DFT (r2SCAN) predicts that Cu2MnSiSe4 (space group I-42m) (-0.8% biaxial strain in the (001) plane) (remark: without LO-TO splitting) has a highest phonon wavenumber at q = 0 (without LO–TO splitting) of 404 cm-1. DFT (r2SCAN) gives GaInNAs (space group Pmn21) ((001)-plane biaxial strain: -1%) (remark: without LO-TO splitting) a highest phonon wavenumber at q = 0 (without LO–TO splitting) of 579 cm-1. hybrid DFT (HSE06) gives MgCd2Zn4O7 (space group Cm) (+1% biaxial strain in the (001) plane, other dimensions held) (remark: without LO-TO splitting) a highest phonon wavenumber at q = 0 (without LO–TO splitting) of 555 cm-1. DFT-PBEsol gives Ni4InGe3 (nickel indium germanide) (space group Im-3m) (at the lattice parameters of Ni4AlGe3) (remark: without LO-TO splitting) a highest phonon wavenumber at q = 0 (without LO–TO splitting) of 287 cm-1. DFT (r2SCAN) predicts that CsKH2S2 (space group Pm) (remark: without LO-TO splitting) has a highest phonon wavenumber at q = 0 (without LO–TO splitting) of 2659 cm-1. DFT (r2SCAN) gives thortveitite-type cobalt pyrophosphate (remark: without LO-TO splitting) a highest phonon wavenumber at q = 0 (without LO–TO splitting) of 1152 cm-1. Stillinger-Weber (force field) predicts that Zn2Cd3SSe4 (space group Imm2) ((001)-plane biaxial strain: -0.75%) (remark: without LO-TO splitting) has a highest phonon wavenumber at q = 0 (without LO–TO splitting) of 366 cm-1. PET-MAD-S 1.6 (machine-learned potential) predicts that NaCl-type cadmium selenide ((110)-plane biaxial strain: +1.2%) (remark: without LO-TO splitting) has a highest phonon wavenumber at q = 0 (without LO–TO splitting) of 101 cm-1. Experiment gives unstrained CdSe (wurtzite, P63mc) a zone-centre TO phonon of 174 cm⁻¹ (E1, Raman). DFT (r2SCAN) gives Ta2NbAsB2 (space group Amm2) (at the lattice parameters of Ta2NbAsP2) (remark: without LO-TO splitting) a highest phonon wavenumber at q = 0 (without LO–TO splitting) of 433 cm-1. GFN1-xTB (tight binding) predicts that Ga3AlNAs3 (space group Pmm2) (remark: without LO-TO splitting) has a highest phonon wavenumber at q = 0 (without LO–TO splitting) of 380 cm-1. PET-OMAD-S (machine-learned potential) predicts that PbSi6C7 (space group I-4m2) (remark: without LO-TO splitting) has a highest phonon wavenumber at q = 0 (without LO–TO splitting) of 875 cm-1. DFT (r2SCAN) gives Ta2Li (space group P21/m) (at 10 GPa) (remark: without LO-TO splitting) a highest phonon wavenumber at q = 0 (without LO–TO splitting) of 483 cm-1. DFT-PBEsol predicts that MgCd2S3 (space group P3m1) (+3.6% biaxial strain in the (0001) plane) (remark: without LO-TO splitting) has a highest phonon wavenumber at q = 0 (without LO–TO splitting) of 342 cm-1. DFT-PBEsol gives Cs2Sb2STe2Se (space group P1) (remark: without LO-TO splitting) a highest phonon wavenumber at q = 0 (without LO–TO splitting) of 331 cm-1. DFT (r2SCAN) predicts that Ba6Se3TeS2 (space group C2/m) (-3% biaxial strain in the (001) plane, other dimensions held) (remark: without LO-TO splitting) has a highest phonon wavenumber at q = 0 (without LO–TO splitting) of 204 cm-1. DFT-PBEsol gives B3N2As (space group I-4m2) (2.5 GPa) (remark: without LO-TO splitting) a highest phonon wavenumber at q = 0 (without LO–TO splitting) of 998 cm-1. rev-vdW-DF2 predicts that GeS2 (germanium disulfide) (space group I-42d) ((110)-plane biaxial strain: -1.2%) (remark: doubtful: it relaxed to a cell whose proportions differ from the given one's by over 8%; without LO-TO splitting) has a highest phonon wavenumber at q = 0 (without LO–TO splitting) of 384 cm-1. SG4 predicts that BaMg2Cu2 intermetallic (space group I4/mmm) (+1.5% uniaxial deformation along [001]) (remark: without LO-TO splitting) has a highest phonon wavenumber at q = 0 (without LO–TO splitting) of 254 cm-1. DFT (r2SCAN) predicts that K2NaSbO4 (space group I-4) (remark: without LO-TO splitting) has a highest phonon wavenumber at q = 0 (without LO–TO splitting) of 721 cm-1. rVV10 predicts that Zr3TeSe5 (space group P31m) (remark: without LO-TO splitting) has a highest phonon wavenumber at q = 0 (without LO–TO splitting) of 230 cm-1. r2SCAN+rVV10 predicts that Ge2Bi2S5 (space group P-3m1) (remark: without LO-TO splitting) has a highest phonon wavenumber at q = 0 (without LO–TO splitting) of 281 cm-1. hybrid DFT (HSE06) gives Rb3K3OSe2 (space group Fmm2) (remark: without LO-TO splitting) a highest phonon wavenumber at q = 0 (without LO–TO splitting) of 345 cm-1. DFT-PBEsol gives KAuC2 (space group P42/mmc) (remark: without LO-TO splitting) a highest phonon wavenumber at q = 0 (without LO–TO splitting) of 2012 cm-1. In experiments on KAuC2 (P4/mmm), the highest zone-centre phonon is 1997 cm⁻¹ (powder, Raman). hybrid DFT (HSE06) gives Mn2Ge (manganese germanide) (space group P63/mmc) ((0001)-plane biaxial strain: -1%) (remark: doubtful; without LO-TO splitting) a highest phonon wavenumber at q = 0 (without LO–TO splitting) of 233 cm-1. DFT (r2SCAN) predicts that inverse Heusler Co2NiGa (remark: without LO-TO splitting) has a highest phonon wavenumber at q = 0 (without LO–TO splitting) of 248 cm-1. DFT (r2SCAN) predicts that CdZn2S2Se (space group C222) (remark: without LO-TO splitting) has a highest phonon wavenumber at q = 0 (without LO–TO splitting) of 317 cm-1. MACE-MPA-0 (machine-learned potential) predicts that V5RhAl2 intermetallic (space group P-4m2) (remark: without LO-TO splitting) has a highest phonon wavenumber at q = 0 (without LO–TO splitting) of 329 cm-1. PET-OMat-S (machine-learned potential) predicts that Mn2PtSn (space group F-43m) (remark: not the ground state; without LO-TO splitting) has a highest phonon wavenumber at q = 0 (without LO–TO splitting) of 188 cm-1. PBE0 gives Cs2Ga2As2O (space group C2/m) (+4.5% shear strain between [100] and [010]) (remark: without LO-TO splitting) a highest phonon wavenumber at q = 0 (without LO–TO splitting) of 649 cm-1. DFT (r2SCAN) gives CaB2SiO6 (space group R-3) ((11-20)-plane biaxial strain: +2%) (remark: without LO-TO splitting) a highest phonon wavenumber at q = 0 (without LO–TO splitting) of 1254 cm-1. MACE-MPA-0 (machine-learned potential) predicts that Na2AgAuTe2 (sodium silver gold telluride) (space group P-6m2) (remark: without LO-TO splitting) has a highest phonon wavenumber at q = 0 (without LO–TO splitting) of 149 cm-1. rVV10 predicts that MoWSe2Te2 (space group P3m1) (remark: without LO-TO splitting) has a highest phonon wavenumber at q = 0 (without LO–TO splitting) of 302 cm-1.